When V5O9 (P-1) is measured, the band gap is 0.2 eV.
Q: What does PBE0 give for Magnéli phase V5O9 (P-1)?
A: The computed energy band gap is 2.24 eV.

Task: estimate the r²SCAN result for Hf2Ni3Al5 (Cmc21).
Answer: computed energy band gap 0.00 eV

Q: What does r²SCAN give for Ca2Co2Rh3B4 (Fmmm)?
A: The computed energy band gap is 0.00 eV.

Q: What does HSE06 give for Ba10Gd4YCu15O35 (Pmmm)?
A: The computed energy band gap is 0.00 eV.

Task: estimate the r2SCAN+rVV10 result for K2Na4Co2O5 (P42/mnm).
Answer: computed energy band gap 1.65 eV

In the lab, HfSe3 (P21/m) shows a band gap of 1.02 eV.
Task: estimate the r²SCAN result for HfSe3 (P21/m).
Answer: computed energy band gap 0.70 eV

Q: What does HSE06 give for MgAl2Se2S2 (R-3m)?
A: The computed energy band gap is 3.29 eV.

Q: What does HSE06 give for Li2B2Se5 (C2/c)?
A: The computed energy band gap is 2.51 eV.

Task: estimate the HSE06 result for ZnZrN2 (I41/amd).
Answer: computed energy band gap 1.79 eV

Task: estimate the HSE06 result for Sr2OTe (P4/nmm).
Answer: computed energy band gap 1.78 eV

Task: estimate the GW (G0W0@r2SCAN) result for Ta2SbO6F (Imma) (start: r²SCAN).
Answer: computed energy band gap 3.58 eV

Q: What does HSE06 give for kesterite Ag2ZnSiSe4?
A: The computed energy band gap is 1.98 eV.

Q: What does r²SCAN give for ScAgGe (P-62m)?
A: The computed energy band gap is 0.00 eV.

Task: estimate the r2SCAN+U result for Li3FeIn2O6 (C2/m).
Answer: computed energy band gap 2.66 eV

Q: What does HSE06 give for LiMo2O4 (Imm2)?
A: The computed energy band gap is 1.39 eV.

Task: estimate the HSE06 result for Lu2Mo4O15 (P21/c).
Answer: computed energy band gap 4.77 eV

Q: What does G0W0 with spin-orbit coupling give for orthorhombic distrontium silicide?
A: The computed energy band gap is 0.91 eV.

Task: estimate the HSE06 result for Sr2Mn2O5 (Pbam).
Answer: computed energy band gap 3.13 eV

Task: estimate the r²SCAN result for GaSiO3 (C2/c) (no spin).
Answer: computed energy band gap 3.53 eV

Q: What does r²SCAN give for Y2HgO4 (C2/m)?
A: The computed energy band gap is 2.76 eV.

Task: estimate the r²SCAN result for V3Mo2B6 (Cmmm).
Answer: computed energy band gap 0.00 eV

Q: What does r²SCAN give for Y4Ni3Zn (Pmm2)?
A: The computed energy band gap is 0.00 eV.

Measurements on SrIn2O4 (Pnma) find a band gap of 3.6 eV (tunnel structure).
Q: What does GW (G0W0@r2SCAN) give for strontium indate (SrIn2O4) (Pnma)?
A: The computed energy band gap is 3.87 eV.

Task: estimate the HSE06 result for HgPtTeO6 (P-31c).
Answer: computed energy band gap 2.31 eV

Task: estimate the HSE06 result for FeAlO3 (R3c).
Answer: computed energy band gap 3.85 eV

Task: estimate the an optimally tuned hybrid with spin-orbit coupling result for ZnAl2GeN4 (I-42m).
Answer: computed energy band gap 4.71 eV

Q: What does HSE06 give for Cu2MgSnTe4 (I-42m)?
A: The computed energy band gap is 0.83 eV.

Q: What does r2SCAN+U+rVV10 give for Ni2V4O9 (Cc)?
A: The computed energy band gap is 0.58 eV.

Q: What does r²SCAN give for Pt2CuAl (P4/mmm)?
A: The computed energy band gap is 0.00 eV.

Q: What does r2SCAN+rVV10 give for BaCaTe4 (P4/nbm)?
A: The computed energy band gap is 0.49 eV.

Task: estimate the HSE06 result for CdAlSbTe (R3m).
Answer: computed energy band gap 0.00 eV

As measured, BaMoO4 (I41/a) has an optical gap of 4.5 eV (scheelite, powder, ball-milled 5 h at 500 rpm, crystallite size 24 nm, UV-Vis absorption).
Task: estimate the GW (G0W0@HSE06) result for tetragonal barium molybdate.
Answer: computed energy band gap 6.95 eV